Computed values

Hg₂SnPbAs₄ [I4̄2m] by PBEsol -> elastic constant C33 66.21 GPa, elastic constant C44 26.50 GPa, Poisson's ratio (Hill average) 0.344, longitudinal speed of sound in a polycrystal 3.236 km/s, transverse speed of sound in a polycrystal 1.579 km/s, elastic Debye temperature 172.1 K
Y₄NS₃ [I4/mmm] by PBEsol -> elastic constant C33 254.8 GPa, elastic constant C44 45.94 GPa, Poisson's ratio (Hill average) 0.244, longitudinal speed of sound in a polycrystal 6.244 km/s, transverse speed of sound in a polycrystal 3.632 km/s, elastic Debye temperature 449.4 K
YHf2B6 [P6/mmm] by r²SCAN -> elastic constant C33 428.9 GPa, elastic constant C44 233.1 GPa, Poisson's ratio (Hill average) 0.128, longitudinal speed of sound in a polycrystal 7.666 km/s, transverse speed of sound in a polycrystal 5.009 km/s, elastic Debye temperature 745.3 K
HfZrSnTe₆ [P312] by HSE06+D3(BJ) -> elastic constant C33 53.48 GPa, elastic constant C44 20.47 GPa, Poisson's ratio (Hill average) 0.279
Rb₄KH₅ [R3̄m] by PBEsol -> elastic constant C33 23.60 GPa, elastic constant C44 10.66 GPa, Poisson's ratio (Hill average) 0.205, longitudinal speed of sound in a polycrystal 3.150 km/s, transverse speed of sound in a polycrystal 1.918 km/s, elastic Debye temperature 215.2 K
Ni₃In₂Sb [P6/mmm] by PBEsol -> elastic constant C33 209.2 GPa, elastic constant C44 50.68 GPa, Drude plasma energy (mean over directions) 5.126 eV, Drude plasma energy (in the basal plane) 4.232 eV, Drude plasma energy (along c) 6.557 eV, resistivity times mean free path, ρλ (mean over directions) 10.34 10⁻¹⁶ Ω m²
Ta₂Nb₃HfC₆ [P3m1] by PBEsol -> elastic constant C33 560.7 GPa, elastic constant C44 256.7 GPa, Poisson's ratio (Hill average) 0.216, longitudinal speed of sound in a polycrystal 7.439 km/s, transverse speed of sound in a polycrystal 4.476 km/s, elastic Debye temperature 659.3 K
4H-SiC, at 7.5 gigapascals by PBEsol -> elastic constant C33 589.6 GPa, elastic constant C44 160.3 GPa, Poisson's ratio (Hill average) 0.196, longitudinal speed of sound in a polycrystal 12.34 km/s, transverse speed of sound in a polycrystal 7.583 km/s, elastic Debye temperature 1156 K [measured: SiC (4H, P63mc) at ambient pressure: C44 163 GPa (300 K), Poisson's ratio 0.14 (single crystal, 298 K), longitudinal speed of sound 13.5 km/s, Debye temperature 1300 K (300 K); SiC (hexagonal (4H, 6H), P63mc) at ambient pressure: C33 565 GPa (single crystal, one value given for both 4H and 6H); SiC (phase not stated) at ambient pressure: transverse speed of sound 7.5 km/s (ceramic, 298 K, hot-pressed)]
ZrRu₃Si₂ [P6/mmm] by r²SCAN -> elastic constant C33 375.1 GPa, elastic constant C44 122.3 GPa, Poisson's ratio (Hill average) 0.294, longitudinal speed of sound in a polycrystal 6.698 km/s, transverse speed of sound in a polycrystal 3.620 km/s, elastic Debye temperature 485.3 K
TaVSi2P2 [P4mm] by PBEsol -> elastic constant C33 438.4 GPa, elastic constant C44 66.58 GPa, Poisson's ratio (Hill average) 0.253, longitudinal speed of sound in a polycrystal 6.858 km/s, transverse speed of sound in a polycrystal 3.943 km/s, elastic Debye temperature 542.3 K
Lu₂ZnC [P6₃/mmc] by PBEsol -> elastic constant C33 78.31 GPa, elastic constant C44 8.09 GPa, Poisson's ratio (Hill average) 0.379, longitudinal speed of sound in a polycrystal 3.221 km/s, transverse speed of sound in a polycrystal 1.422 km/s, elastic Debye temperature 180.4 K
MoPt₂Au₂ [P3̄m1] by PBEsol -> elastic constant C33 313.0 GPa, elastic constant C44 35.12 GPa, Poisson's ratio (Hill average) 0.396, longitudinal speed of sound in a polycrystal 3.946 km/s, transverse speed of sound in a polycrystal 1.635 km/s, elastic Debye temperature 219.3 K
Pt₂ZnGa₂ [P3̄m1] by PBEsol -> elastic constant C33 262.3 GPa, elastic constant C44 47.97 GPa, Poisson's ratio (Hill average) 0.358, longitudinal speed of sound in a polycrystal 4.245 km/s, transverse speed of sound in a polycrystal 1.996 km/s, elastic Debye temperature 265.5 K
Ga₂GeTe [I4̄2d] by PBEsol -> elastic constant C33 81.34 GPa, elastic constant C44 38.12 GPa, Poisson's ratio (Hill average) 0.255, longitudinal speed of sound in a polycrystal 4.135 km/s, transverse speed of sound in a polycrystal 2.372 km/s, elastic Debye temperature 263.9 K
Zn2InGa3O8 [R-3m] by PBEsol -> elastic constant C33 319.5 GPa, elastic constant C44 66.48 GPa, Poisson's ratio (Hill average) 0.310, longitudinal speed of sound in a polycrystal 6.574 km/s, transverse speed of sound in a polycrystal 3.448 km/s, elastic Debye temperature 517.3 K
LaRu₂Si₂N [I4/mmm] by HSE06 -> elastic constant C33 272.3 GPa, elastic constant C44 66.45 GPa, Poisson's ratio (Hill average) 0.337, longitudinal speed of sound in a polycrystal 6.254 km/s, transverse speed of sound in a polycrystal 3.102 km/s, elastic Debye temperature 412.8 K
Ir3In2Al [P4/mmm] by PBEsol -> elastic constant C33 275.2 GPa, elastic constant C44 98.11 GPa, Poisson's ratio (Hill average) 0.323, longitudinal speed of sound in a polycrystal 4.687 km/s, transverse speed of sound in a polycrystal 2.397 km/s, elastic Debye temperature 320.7 K
Ti2Ru3PtAl2 [P4/mmm] by PBEsol -> elastic constant C33 412.9 GPa, elastic constant C44 96.22 GPa, Poisson's ratio (Hill average) 0.292, longitudinal speed of sound in a polycrystal 6.181 km/s, transverse speed of sound in a polycrystal 3.350 km/s, elastic Debye temperature 462.8 K
CdAgBi [P6₃mc] by PBEsol -> elastic constant C33 73.63 GPa, elastic constant C44 13.69 GPa, Poisson's ratio (Hill average) 0.440
La2CdO2 [I4/mmm] by r²SCAN -> elastic constant C33 66.30 GPa, elastic constant C44 13.19 GPa, Poisson's ratio (Hill average) 0.314, longitudinal speed of sound in a polycrystal 3.800 km/s, transverse speed of sound in a polycrystal 1.977 km/s, elastic Debye temperature 232.1 K
Mo₆IrCu [P4/mmm] by PBEsol -> elastic constant C33 333.5 GPa, elastic constant C44 157.4 GPa, Poisson's ratio (Hill average) 0.343, longitudinal speed of sound in a polycrystal 5.837 km/s, transverse speed of sound in a polycrystal 2.857 km/s, elastic Debye temperature 390.5 K
Ga₂O₃ [R3̄] by PBEsol -> elastic constant C33 248.6 GPa, elastic constant C44 61.75 GPa, Poisson's ratio (Hill average) 0.288, longitudinal speed of sound in a polycrystal 6.889 km/s, transverse speed of sound in a polycrystal 3.757 km/s, elastic Debye temperature 575.2 K [measured: Ga2O3 (C2/m): Poisson's ratio 0.31 (single crystal, resonant ultrasound spectroscopy), Debye temperature 562 K (single crystal, from elastic constants measured by resonant ultrasound spectroscopy)]
La₄SnP [P4/mmm] by PBEsol -> elastic constant C33 77.42 GPa, elastic constant C44 12.30 GPa, Drude plasma energy (mean over directions) 2.855 eV, Drude plasma energy (in the basal plane) 2.943 eV, Drude plasma energy (along c) 2.668 eV, resistivity times mean free path, ρλ (mean over directions) 20.87 10⁻¹⁶ Ω m²
NaLiCdSnTe₄ [I4̄] by PBEsol -> elastic constant C33 23.32 GPa, elastic constant C44 9.98 GPa, highest zone-centre vibration of the computed cell 306.4 cm⁻¹, Poisson's ratio (Hill average) 0.374, longitudinal speed of sound in a polycrystal 2.634 km/s, transverse speed of sound in a polycrystal 1.180 km/s
Cs₂Na₂SIBr [I4mm] by PBEsol -> elastic constant C33 15.64 GPa, elastic constant C44 2.76 GPa, Poisson's ratio (Hill average) 0.264, longitudinal speed of sound in a polycrystal 2.417 km/s, transverse speed of sound in a polycrystal 1.369 km/s, elastic Debye temperature 134.1 K
CaCo₂SiP [I4mm] by PBEsol -> elastic constant C33 194.3 GPa, elastic constant C44 107.7 GPa, Drude plasma energy (mean over directions) 3.595 eV, Drude plasma energy (in the basal plane) 3.381 eV, Drude plasma energy (along c) 3.990 eV, resistivity times mean free path, ρλ (mean over directions) 13.46 10⁻¹⁶ Ω m²
V4GaSn [P4/mmm] by PBEsol -> elastic constant C33 263.2 GPa, elastic constant C44 109.2 GPa, Poisson's ratio (Hill average) 0.274, longitudinal speed of sound in a polycrystal 6.146 km/s, transverse speed of sound in a polycrystal 3.432 km/s, elastic Debye temperature 467.2 K
Sr₂AuN [R3̄m] by PBEsol -> elastic constant C33 90.09 GPa, elastic constant C44 29.09 GPa, Poisson's ratio (Hill average) 0.279, longitudinal speed of sound in a polycrystal 3.459 km/s, transverse speed of sound in a polycrystal 1.917 km/s, elastic Debye temperature 222.5 K
Rb₄TeSe [P4/mmm] by LDA -> elastic constant C33 26.67 GPa, elastic constant C44 6.05 GPa, Poisson's ratio (Hill average) 0.326, longitudinal speed of sound in a polycrystal 2.671 km/s, transverse speed of sound in a polycrystal 1.358 km/s, elastic Debye temperature 129.2 K
Ba₃CuN₂O [P4/mmm] by PBEsol -> elastic constant C33 153.2 GPa, elastic constant C44 22.02 GPa, Poisson's ratio (Hill average) 0.321, longitudinal speed of sound in a polycrystal 4.239 km/s, transverse speed of sound in a polycrystal 2.178 km/s, elastic Debye temperature 264.9 K
Ta5Mo [P-3m1] by PBEsol -> elastic constant C33 301.0 GPa, elastic constant C44 76.97 GPa, Drude plasma energy (mean over directions) 6.594 eV, Drude plasma energy (in the basal plane) 6.605 eV, Drude plasma energy (along c) 6.573 eV, resistivity times mean free path, ρλ (mean over directions) 6.364 10⁻¹⁶ Ω m²
Ni₅InTe [P4/mmm] by PBEsol -> elastic constant C33 209.8 GPa, elastic constant C44 66.53 GPa, Poisson's ratio (Hill average) 0.364, longitudinal speed of sound in a polycrystal 4.908 km/s, transverse speed of sound in a polycrystal 2.272 km/s, elastic Debye temperature 318.0 K